Crystal & Symmetry & System & Functional & Remark & Result & experiment \\
\hline
Rh & - & (111) surface, 8.7 Å thick film & PBE & - & N(E$_{F}$) 1.512 states/eV per atom & - \\
LuZrAu4 & C2/m & - & AM05 & - & N(E$_{F}$) 0.244 states/eV per atom & - \\
fcc Co & - & (110) surface, 20.0 Å thick film & PBEsol & - & N(E$_{F}$) 1.217 states/eV per atom; spin polarisation of the electronic states near the Fermi level -75.13 %; largest local spin magnetic moment μ$_{spin}$ 1.845 μB & - \\
YInN$_{2}$ & P4/mmm & - & PBEsol & - & N(E$_{F}$) 0.018 states/eV per atom & - \\
PtNiSi$_{2}$ & Pmc2$_{1}$ & (010) surface, 17.6 Å thick film & PBEsol & - & N(E$_{F}$) 0.491 states/eV per atom & - \\
CaZrSi$_{2}$ & - & (010)-oriented slab, approximately 8 Å thick, indexed in the unit cell of the ordered structure & r2SCAN+SOC & - & N(E$_{F}$) 0.785 states/eV per atom & - \\
TlGaTeS & R3m & 2D sheet, N = 4 layers & LDA & - & N(E$_{F}$) 0.251 states/eV per atom & - \\
TaNbSe$_{8}$ & P422 & (110) surface, 16.7 Å thick film & LDA & - & N(E$_{F}$) 0.303 states/eV per atom & - \\
CdIn & Cmmm & - & PBEsol & - & N(E$_{F}$) 0.430 states/eV per atom & - \\
SbGaSe$_{2}$Te & R3m & 2D sheet, N = 3 layers & r2SCAN+D3(BJ) & - & N(E$_{F}$) 0.119 states/eV per atom & - \\
rock-salt HfC & Fm-3m & (110) surface, 11.3 Å film & PBE & doubtful & N(E$_{F}$) 0.313 states/eV per atom & - \\
MnCo$_{2}$ & P$\bar{3}$m1 & - & PBEsol & - & N(E$_{F}$) 1.558 states/eV per atom; Fermi velocity averaged over the Fermi surface 2.901 10⁵ m/s & - \\
GeSe$_{2}$ & - & (110)-oriented slab, approximately 7 Å thick & LDA & doubtful & N(E$_{F}$) 0.363 states/eV per atom & - \\
PtNiGeSi & Pmc2$_{1}$ & (010) surface, 17.9 Å thick film & PBEsol & - & N(E$_{F}$) 0.467 states/eV per atom & - \\
Ag & - & (110) surface, 10.0 Å thick film & PBEsol & - & N(E$_{F}$) 0.243 states/eV per atom & - \\
TiSi$_{2}$ & Immm & - & r2SCAN & - & N(E$_{F}$) 0.411 states/eV per atom; Fermi velocity averaged over the Fermi surface 6.786 10⁵ m/s & - \\
NbW2Mo2 & Fmmm & (010) surface, 6.7 Å film & PBE & - & N(E$_{F}$) 1.030 states/eV per atom & - \\
NiCr$_{2}$Te$_{4}$ & C2/m & - & PBE & - & N(E$_{F}$) 0.620 states/eV per atom; spin polarisation of the electronic states near the Fermi level 11.92 %; largest local spin magnetic moment μ$_{spin}$ 2.839 μB & - \\
Nb$_{2}$WVO$_{8}$ & Cmm2 & (010) surface, 6.8 Å thick film & PBEsol & not the ground state; doubtful & N(E$_{F}$) 0.389 states/eV per atom & - \\
monoclinic Co$_{3}$Se$_{4}$ & - & - & LDA & - & N(E$_{F}$) 0.864 states/eV per atom; spin polarisation of the electronic states near the Fermi level -9.15 %; largest local spin magnetic moment μ$_{spin}$ 0.118 μB & - \\
In & - & (111) film, about 9 Å thick, with Sb for the outermost In & PBE & doubtful & N(E$_{F}$) 0.392 states/eV per atom & - \\
TaS$_{2}$ & R$\bar{3}$m & 2D sheet, N = 3 layers & optB88-vdW & - & N(E$_{F}$) 0.506 states/eV per atom & - \\
NiZnGa$_{2}$ & P$\bar{3}$m1 & - & PBE & - & N(E$_{F}$) 0.500 states/eV per atom; Fermi velocity averaged over the Fermi surface 8.029 10⁵ m/s & - \\
FeNbSe4 & Cm & sheet, 3 layers & PBE+D3(BJ) & doubtful & N(E$_{F}$) 0.305 states/eV per atom & - \\
NiSi2 & Fm-3m & (111) surface, 12.4 Å film & PBEsol & - & N(E$_{F}$) 0.334 states/eV per atom & - \\
CoB & Pnma & (001) surface, 7.8 Å thick film & r2SCAN & - & N(E$_{F}$) 0.534 states/eV per atom & - \\
TaMo & Cmmm & - & PBEsol & - & N(E$_{F}$) 0.705 states/eV per atom & - \\
Ni & - & - & r2SCAN & - & N(E$_{F}$) 1.193 states/eV per atom; Fermi velocity averaged over the Fermi surface 3.686 10⁵ m/s; spin polarisation of the electronic states near the Fermi level -76.87 %; largest local spin magnetic moment μ$_{spin}$ 0.787 μB & ordered moment = 0.6 μB (for Ni, reduced to saturation at 0 K) \\